According to DFT (PBE), AgAlSSe [Cc] ((010) in-plane biaxial strain of -0.75%) has a harmonic mean of the directional hole effective masses of 0.508 m₀, an E_strain of 0.759 meV atom⁻¹ and an avg. in-plane stress (+ = tension) of -0.659 GPa.
At the DFT (PBEsol) level, W₃Ge₂Si₄ [Fmm2] (uniaxial strain ε = +2.4% along [010]) shows an E_strain of 10.63 meV atom⁻¹ and a uniaxial stress σ (positive in tension) of 9.947 GPa.
At the MACE-MPA-0 (machine-learned potential) level, strontium stannate [P4/mbm] ((001) in-plane biaxial strain of -0.8%) shows a V/N of 13.6 Å^3/atom. When unstrained SrSnO3 (Pnma) is measured, the volume is 13.13 Å³/atom (diffraction).
According to PET-OMAD-S (machine-learned potential), MgCu₄Sn [F-43m] has a V/N of 14.1 Å^3/atom.
At the SCAN level, InGaN₂ [Cm] shows a calculated minimum direct energy gap of 0.765 eV. In experiments on In0.5Ga0.5N (alloy, wurtzite, P63mc), the band gap is 1.75 eV (film, 295 K, optical absorption).
At the DFT-LDA level, zinc metasilicate [Pnma] (remark: doubtful: it includes the strain energy of another functional's geometry) shows a ΔE relative to Cm of -116.0 meV atom⁻¹.
According to DFT (PBE), WMoGe₂Si₂ [P4mm] has a N(E) within ~0.2 eV of EF of 0.165 states/eV per atom, a direction-averaged Drude plasma frequency of 2.459 eV, an in-plane Drude plasma frequency of 2.271 eV, a c-axis unscreened plasma energy of 2.796 eV, a direction-averaged ρλ of 47.43 10⁻¹⁶ Ω m² and a ρ0λ within the basal plane of 55.09 10⁻¹⁶ Ω m².
According to PBE+D4, AuLi2AsTe4 [P-42m] (-2.4% biaxial strain in the (110) plane) has a N(E) within ~0.2 eV of EF of 0.497 states/eV per atom, an E_strain of 2.110 meV atom⁻¹ and an avg. in-plane stress (+ = tension) of -0.378 GPa.
According to MACE-MPA-0 (machine-learned potential), Pb2TaSnO6 [Fm-3m] (remark: without LO-TO splitting) has a highest optical phonon frequency at Γ of 534 cm⁻¹.
According to DFT (PBEsol), zirconium germanate [I-4m2] has a static dielectric constant of 13.2.
According to PET-OMAD-S (machine-learned potential), cubic zirconia (P = 16 GPa) has a V/N of 10.2 Å^3/atom. In the lab, ZrO2 (Fm-3m) at ambient pressure shows a volume of 11.34 Å³/atom (diffraction).
According to DFT (PBEsol), HfZrN2 [P-6m2] (+0.8% biaxial strain in the (0001) plane) has a V/N of 11.7 Å^3/atom.
At the r2SCAN meta-GGA level, WSiC2 [P3m1] (-3% biaxial strain in the (0001) plane) shows a N(E) within ~0.2 eV of EF of 0.410 states/eV per atom.
According to DFT (PBEsol), tetragonal ruthenium sesquisilicide (+1.5% biaxial (001) strain at constant perpendicular cell length) has an average nearest-neighbor distance of 2.344 Å, a shortest Si–neighbor distance in the first coordination shell of 2.320 Å and a longest Si–neighbour distance in the first coordination sphere of 2.445 Å.
At the GW (G0W0 from PBE) level, tin disulfide [I-42d] shows a calculated minimum direct energy gap of 2.638 eV. In experiments on SnS2 (P-3m1), the smallest direct gap is 2.88 eV (optical measurement).
At the DFT (PBE) level, δ-tungsten mononitride shows a V/N of 10.4 Å^3/atom. As measured, WN (P-6m2) has a volume of 10.23 Å³/atom (diffraction).